Calculated properties

| compound | space group | functional | result | lab value |
|---|---|---|---|---|
| strontium beryllium ruthenium oxide Sr2Be2RuO7 | P-421m | r²SCAN | magnetization M 0.00 Bohr magnetons per atom | - |
| TlCuMn2Te4 | Cmcm | r²SCAN+rVV10 | density ρ 7.05 g cm⁻³; energy relative to the most stable decomposition products 78 meV per atom; crystal binding energy relative to isolated atoms 3.24 eV per atom; DOS at the Fermi level 0.43 per eV per atom | - |
| low kalsilite (AlKSiO4) | - | r²SCAN0 | magnetization M 0.00 Bohr magnetons per atom | - |
| NaMnSb | P4/nmm | r²SCAN | cell volume per atom 24.7 Å³ per atom | - |
| Na2Co(SeO4)2·2H2O | P-1 | r²SCAN+U | theoretical lowest direct bandgap 3.55 eV | - |
| PbB2O3F2 | P31m | DD-RSH-CAM with spin-orbit coupling | theoretical E_gap 7.78 eV | - |
| intermetallic FeNi5 | C2/m | r²SCAN | highest magnetic moment on any atom 3.11 Bohr magnetons; spontaneous magnetization 1.17 T; magnitude of the spin polarization at the Fermi level 65 %; lowest energy among non-FM spin configurations, referenced to FM 68 meV per magnetic atom | - |
| Ag2TiO3 | Imm2 | r²SCAN+rVV10 | density ρ 7.06 g cm⁻³; energy relative to the most stable decomposition products 103 meV per atom; crystal binding energy relative to isolated atoms 4.97 eV per atom; DOS at the Fermi level 0.06 per eV per atom | - |
| manganese vanadium oxide MnV2O6 | C2 | r²SCAN+U | highest magnetic moment on any atom 3.96 Bohr magnetons; spontaneous magnetization 0.00 T; lowest energy among non-FM spin configurations, referenced to FM -3 meV per magnetic atom | - |
| LaO2 | Pa-3 | GGA-PBE | highest magnetic moment on any atom 0.49 Bohr magnetons; spontaneous magnetization 0.23 T; lowest energy among non-FM spin configurations, referenced to FM 5 meV per magnetic atom | - |
| cobalt palladium selenide CoPd2Se2 | Ibam | r²SCAN | formation energy -0.25 eV per atom | - |
| Ba2RuH6 | Fm-3m | r²SCAN | theoretical lowest direct bandgap 2.39 eV | - |
| potassium vanadium tungsten chloride KVWCl6 | P-6 | r²SCAN+U+rVV10 | highest magnetic moment on any atom 2.42 Bohr magnetons; spontaneous magnetization 0.00 T; lowest energy among non-FM spin configurations, referenced to FM -167 meV per magnetic atom | - |
| rock-salt EuSe | Fm-3m | GGA-PBE | cell volume per atom 28.5 Å³ per atom | volume = 29.66 Å³/atom (diffraction) |
| NpSI | Pmmn | r²SCAN+rVV10 | density ρ 6.05 g cm⁻³; energy relative to the most stable decomposition products 57 meV per atom; crystal binding energy relative to isolated atoms 4.90 eV per atom | - |
| AgMnF4 | P-1 | r²SCAN+U+rVV10 | cell volume per atom 12.4 Å³ per atom | - |
| LuAsO3 | R-3 | DD-r²SCANH with spin-orbit coupling | bandgap difference (lowest direct − fundamental, DD-r2SCANH) 0.53 eV | - |
| MgB7 | Cmmm | GGA-PBE | cell volume per atom 8.5 Å³ per atom | MgB7 (Imma): volume = 7.95 Å³/atom (293 K, diffraction) |
| monoclinic NbFeO4 | P2/c | r²SCAN+U | cell volume per atom 10.9 Å³ per atom | volume = 10.82 Å³/atom (diffraction) |
| barium mercury fluoride BaHgF4 | I4/mcm | HSE06 | theoretical E_gap 4.31 eV | - |
| cadmium titanium oxide CdTiO3 | P21/c | r²SCAN | theoretical E_gap 3.21 eV | CdTiO3 (Pnma): band gap = 2.8 eV (powder, diffuse reflectance) |
| AgAuS | P4122 | r²SCAN | density ρ 7.38 g cm⁻³; energy relative to the most stable decomposition products 17 meV per atom; crystal binding energy relative to isolated atoms 3.17 eV per atom | AgAuS (petrovskaite): density = 9.44 g/cm³ (X-ray density) |
| NbBeAlH8 | P-42m | HSE06 | theoretical E_gap 0.00 eV | - |
| YPtSi | Pnma | GGA-PBEsol | magnetization M 0.00 Bohr magnetons per atom | - |
| potassium gadolinium oxide KGdO2 | R-3m | r²SCAN+rVV10 | magnetization M 0.00 Bohr magnetons per atom | - |
| ordered Mg1.5Zn1.5N2 | I213 | r²SCAN | electronic dielectric permittivity εel (r2SCAN meta-GGA) 6.26 | - |
| lanthanum manganese boride LaMn4B4 | P42/n | GGA-PBE | magnetization M 0.52 Bohr magnetons per atom | - |
| sodium aluminum sulfide NaAlS2 | I4/mcm | r²SCANh | theoretical E_gap 4.56 eV | - |
| radium iron molybdenum oxide Ra2FeMoO6 | P-6m2 | r²SCAN | magnetization M 0.40 Bohr magnetons per atom | - |
| RhPSe | P213 | r²SCANh | magnetization M 0.00 Bohr magnetons per atom | - |
| calcium zinc antimonide CaZn2Sb2 | P-3m1 | r²SCAN+rVV10 | energy released on N2 uptake 0.23 eV per molecule | - |
| RhTe3 | Pnnm | GGA-PBEsol | magnetization M 0.00 Bohr magnetons per atom | - |